Simulation summary

- Pt₃Ti₃GeSi₂ (Imm2): DD-r²SCANH calculated largest energy gap near the Fermi level 1.437 eV, calculated energy of the lowest unoccupied state relative to the highest occupied state 1.437 eV
- Ni₃Co₅Ru₂ (P3m1): OFR2 (remark: doubtful: it includes the strain energy of another functional's geometry) formation energy from the elements 0.1 eV/atom
- vanadium trifluoride (Pnma): DFT-PBEsol net spin moment 0.5 μB per atom
- Al₂PtCa (R3m), (112̄0) face, 8.6 Å film: r²SCAN+SOC D(E) averaged from about 0.2 eV below to about 0.2 eV above E_F 0.443 states/eV per atom
- Sn₃AgAu₄Sr₂ (P4̄m2), neutral vacant gold site (VAu) (site 1 of 3), 30-atom cell, from the pure elements: PET-MAD-S 1.6 (machine-learned potential) E_f 0.7 eV
- AgNi₂Pd₃V₆ (C2/m): DFT-r2SCAN polycrystalline shear wave velocity 3.103 km s⁻¹, θ_D^el 436.4 K
- AuNi₄Ti (F4̄3m): WC D(E) averaged from about 0.4 eV below to about 0.4 eV above E_F 0.787 states/eV per atom
- BiCd₂SbAs₂O₁₀ (P1): DFT-HSE06 median energy of optical excitations 8.807 eV
- RhSrGe₃ (I4mm): DFT-HSE06 calculated band gap 0.0 eV
- Mn (P63/mmc), (0001) surface, 4.0 Å film: DFT (LDA) D(E) averaged from about 0.2 eV below to about 0.2 eV above E_F 1.289 states/eV per atom
- chromium thiochloride (Pmmn), nanosheet, 2 layers: DFT-r2SCAN electron affinity 5.8 eV
- Pt₃TiSe₈ (P3̄m1), neutral vacant platinum site (VPt) (site 2 of 2), 36-atom cell: HSE06+D3(BJ) D(E) averaged from about 0.4 eV below to about 0.4 eV above E_F 0.142 states/eV per atom
- TbHO₂ (P2₁/m), (010) face, 7.3 Å film: DFT-PBEsol net spin moment 1.5 μB per atom
- CaPtGa (P-6m2), neutral Pt vacancy, 36-atom cell: DFT-PBEsol D(E) averaged from about 0.4 eV below to about 0.4 eV above E_F 0.561 states/eV per atom
- Hf2NbTe6, neutral Te vacancy (next to 1 Hf and 2 Nb) in a sheet, 27-atom cell, from the pure elements: DFT-PBEsol E_f 1.9 eV
- Mo2VSnS8 (Imm2): MACE-MPA-0 (machine-learned potential) (remark: doubtful: it includes the strain energy of another functional's geometry) formation energy from the elements -0.6 eV/atom
- HfSnPtS6 (P312), sheet, 2 layers: r²SCAN+rVV10 average nearest-neighbor distance ⟨d_NN⟩ 2.440 angstrom, thickness excluding van der Waals radii 8.836 angstrom, average interlayer spacing 6.001 angstrom
- Co₃Fe₄ (I4/mmm): PET-OMat-S (machine-learned potential) Hill-averaged shear modulus G_H 84.87 GPa, aggregate Young's modulus Y (VRH) 219.6 GPa, elastic stiffness coefficient c11 246.4 GPa, elastic stiffness coefficient c12 146.1 GPa, elastic stiffness coefficient c13 142.7 GPa, elastic stiffness coefficient c33 241.7 GPa
- Ti₇ZrC₄ (Pm), neutral vacant carbon site (VC) (site 3 of 3), 36-atom cell: DFT-r2SCAN D(E) averaged from about 0.4 eV below to about 0.4 eV above E_F 0.697 states/eV per atom
- In₂Sr₃As₄ (C2/m): HSE12s calculated minimum direct energy gap 0.999 eV
- TiHf₄SSe₉ (Cm), nanosheet, 1 layer: HSE06+D3 energy of cleavage 0.2 J m⁻²
- SnRhMnTi (F4̄3m), substitutional iron impurity at the manganese site (FeMn), 1 in 8: DFT-r2SCAN (remark: doubtful: the moment doesn't fit the electron count, so bands are partly filled on this k-mesh) total spin moment per cell 23.15 Bohr magnetons, largest on-site spin moment 3.841 Bohr magnetons
- Pt₃Fe (P4/mmm): HISS D(E) averaged from about 0.4 eV below to about 0.4 eV above E_F 0.434 states/eV per atom, largest on-site spin moment 3.978 Bohr magnetons [lab value: Pt3Fe (Pm-3m): ordered moment 3.3 μB (for Fe, neutron diffraction)]
- Rb₂H₂SeO₂Cl₄ (Cmc2₁), neutral hydrogen interstitial (Hᵢ), 44-atom cell: DFT-HSE06 (remark: doubtful: a hybrid seldom loses a moment, so this one has probably kept a false state from its start) calculated largest energy gap near the Fermi level 2.186 eV, calculated energy of the lowest unoccupied state relative to the highest occupied state 0.000 eV, total spin moment per cell 0.000 Bohr magnetons, largest on-site spin moment 0.000 Bohr magnetons
- NiIrTiSc (F4̄3m), (110) face, 8.8 Å film: DFT-HSE06 calculated band gap 0.0 eV
- TlAgI₂ (I4/mcm), neutral iodine interstitial (Iᵢ), 32-atom cell: DFT-PBEsol total spin moment per cell 1 Bohr magnetons, largest on-site spin moment 0.261 Bohr magnetons
- In₃La₁₂Mg (P4/mmm), neutral vacant lanthanum site (VLa) (site 1 of 5), 32-atom cell: DFT-HSE06 D(E) averaged from about 0.4 eV below to about 0.4 eV above E_F 0.954 states/eV per atom
- VZrSe₄ (P2/m): r²SCAN+D3(BJ) D(E) averaged from about 0.2 eV below to about 0.2 eV above E_F 0.356 states/eV per atom, spin polarisation near the Fermi level 64.75 %, Hill-averaged shear modulus G_H 22.81 GPa, aggregate Young's modulus Y (VRH) 56.58 GPa, largest on-site spin moment 1.454 Bohr magnetons, Poisson's ratio (Hill) 0.240
- Mo₂WTaC₄ (P3m1): DFT (LDA) calculated band gap 0.0 eV
- Pt₃RhNb (Cmcm), (001) face, 3.9 Å film: DFT-PBEsol electron work function 5.2 eV
- Sn₂AuPd₈ (Immm), (010) face, 10.8 Å film: PET-OMat-S (machine-learned potential) surface energy γ 1.3 J m⁻²
- SnMgGeO₃ (Cm): SevenNet-l3i5 (machine-learned potential) (remark: doubtful: it relaxed to a cell whose proportions differ from the given one's by over 8%) highest Γ-point phonon frequency of the simulation cell 556.4 cm^-1